Calculated properties

Formula & Space group & Case & Method & Remark & Result & experimental value \\
\hline
calcium mercury zinc sulfide CaHg2ZnS4 & P3m1 & - & r²SCAN & doubtful & κL along the c axis at room temperature 0.461 W/m-K & - \\
Zr2Se & P63/mmc & - & r²SCAN & - & average volume per atom 21.9 Å^3/atom & Zr2Se (Pnnm): volume 19.91 Å³/atom (diffraction) \\
beryllium mercury sulfide BeHg3S4 & I-42m & - & GGA-PBEsol & - & hole conductivity effective mass (directional harmonic mean) 0.163 m_e; Hill shear modulus 23.04 GPa; aggregate Young's modulus Y (VRH) 62.12 GPa; elastic modulus C11 87.82 GPa; elastic modulus C12 58.90 GPa & - \\
Mg3Hf3Cu3ZnIn2 & Imm2 & - & GGA-PBEsol & - & bulk modulus B0 97 GPa & - \\
Cu2CdSiS4 & Pmn21 & at 2.5 GPa & GGA-PBEsol & - & wavenumber of the lowest-lying optical phonon at the Brillouin zone centre (negative if imaginary) 45.97 1/cm & - \\
B5N2PAs2 & R3m & - & PET-OMAD-S (machine-learned potential) & without LO-TO splitting & maximum zone-center phonon frequency (no LO-TO splitting) 1090 1/cm & - \\
NiHgF6 & R-3 & - & r²SCAN+rVV10 & - & electron effective mass m* 3.22 m_e & - \\
TiCoAuGa intermetallic & I-4m2 & at 4 GPa & r²SCAN & - & mean density of states in a window of roughly ±0.2 eV centred on EF 0.368 states/eV per atom; Fermi velocity averaged over the Fermi surface 2.971 10⁵ m/s; spin polarization near the Fermi level -7.33 %; maximum atom-resolved spin moment 1.449 Bohr magnetons & - \\